Simulation summary

[r2SCAN] BaAg3(PO4)2 [P-1]: calculated direct gap Eg^dir = 0.61 eV
[r²SCAN+rVV10] LiCrS2 [Pnnm]: calculated direct gap Eg^dir = 0.88 eV
[HSE06] rhombohedral CaHf3S6F2 [No. 166]: calculated direct gap Eg^dir = 2.87 eV
[HSE06] monoclinic NaLi2NbO4 [No. 7]: calculated direct gap Eg^dir = 6.59 eV, mass per unit volume = 3.17 g/cm3
[HSE06] trigonal RhTeI [No. 156]: calculated direct gap Eg^dir = 1.35 eV, bandgap calculated with spin–orbit coupling (SOC) = 0.40 eV
[HSE06] orthorhombic Ce3ThO8 [No. 65]: calculated direct gap Eg^dir = 3.43 eV
[HSE06] rhombohedral LiY2CuSe4 [No. 160]: calculated direct gap Eg^dir = 2.60 eV
[HSE06] monoclinic RbLiF2 [No. 15]: calculated direct gap Eg^dir = 8.57 eV
[HSE06] hexagonal LaCl3 [No. 194]: calculated direct gap Eg^dir = 5.27 eV [expt.: LaCl3 (P63/m): band gap 7.0 eV]
[HSE06] monoclinic LiCuAl2Se4 [No. 7]: calculated direct gap Eg^dir = 3.07 eV, mass per unit volume = 4.05 g/cm3, energy relative to competing phases = 5 meV per atom
[HSE06] RbScO2 [R-3m]: calculated direct gap Eg^dir = 5.32 eV, mass per unit volume = 4.61 g/cm3
[HSE06] monoclinic Mg2AlSbN4 [No. 7]: calculated direct gap Eg^dir = 3.41 eV